Calculated properties

wurtzite GaAs in P63mc was studied in LAK, where its theoretical band gap equals 1.0 eV. In the lab, GaAs (zincblende, F-43m) shows a band gap of 1.42 eV (300 K, spectroscopic ellipsometry). Within HSE06 hybrid DFT, Ca4AsS2Cl in I4/mmm is found to have a theoretical band gap of 2.2 eV. Within r2SCAN+D3(BJ), cadmium titanate (CdTiO3) in R3c (lattice fixed to that of MgTiO3) is found to have a theoretical band gap of 2.9 eV. In the lab, unstrained CdTiO3 (Pnma) shows a band gap of 2.8 eV (powder, diffuse reflectance). Within HSE06 hybrid DFT, CrB-type zirconium monosilicide (under biaxial strain of +3% in the (010) plane, other dimensions fixed) is found to have a theoretical band gap of 0.0 eV. Experimentally, unstrained ZrSi (phase not stated) has a band gap of 0 eV (metallic, no gap). Within BEEF-vdW, CuAg2C3N3S3 in Cm is found to have a theoretical band gap of 2.0 eV. Within HSE06 hybrid DFT, BaScGeF in P4/nmm (lattice fixed to that of BaAlGeF) (remark: doubtful) is found to have a theoretical band gap of 0.3 eV. Within rev-vdW-DF2, Cd2AsBr in I-42d is found to have a theoretical band gap of 0.4 eV. Within r2SCANh, RbSnInBr4Cl2 in C2 (-1.6% biaxial strain parallel to (001)) is found to have a theoretical band gap of 3.1 eV. Within DD-PBE0, silver plumbite (Ag2PbO2) in C2/c (+1.2% biaxial strain parallel to (010)) is found to have a theoretical band gap of 2.3 eV. Within HSEsol, Cs2Bi2O5 in P1 (uniaxial strain ε = -0.75% along [100]) is found to have a theoretical band gap of 2.4 eV. Ag2Br3Cl in Pm was studied in rVV10, where its theoretical band gap equals 0.0 eV. Ca4TeSeF4 in Cmmm (+2% biaxial strain parallel to (001)) was studied in HSE06 hybrid DFT, where its theoretical band gap equals 2.8 eV. Within DD-RSH-CAM, KAgZn3O4 in Cm is found to have a theoretical band gap of 3.0 eV. Within HSE06 hybrid DFT, SrAgI3Br3 in P1 is found to have a theoretical band gap of 0.0 eV. Cd2MnO3 in P63mc was studied in SOGGA (remark: not the ground state), where its theoretical band gap equals 0.0 eV. Within M06-2X, InGaAl2Sb2As2 in Cm is found to have a theoretical band gap of 3.5 eV. Within HSE03, BaAl in Pm-3m (on the lattice of BaMg) is found to have a theoretical band gap of 0.0 eV. Cd3HgS4 in R3m was studied in HSE06 hybrid DFT, where its theoretical band gap equals 1.5 eV. Within HSE06 hybrid DFT, Al3PAs2 in P63mc (uniaxial ε_[1-100] = -3%, ε_⊥ = 0) is found to have a theoretical band gap of 2.0 eV. Within DD-r2SCANH, RbCdCl3 in P63/mmc is found to have a theoretical band gap of 6.9 eV. MgTiIrAl in F-43m (+2.4% biaxial strain in the (001) plane, other dimensions held) was studied in DFT (PBEsol), where its theoretical band gap equals 0.9 eV. VZn2 in P6/mmm (on the lattice of VCu2) was studied in DFT (PBEsol), where its theoretical band gap equals 0.0 eV. IrSnSe4 in C2/m (+0.8% biaxial strain in the (100) plane) was studied in HSE06+D3(BJ), where its theoretical band gap equals 0.0 eV. In3AlP2Sb2 in Pmm2 was studied in HSE12s, where its theoretical band gap equals 0.8 eV.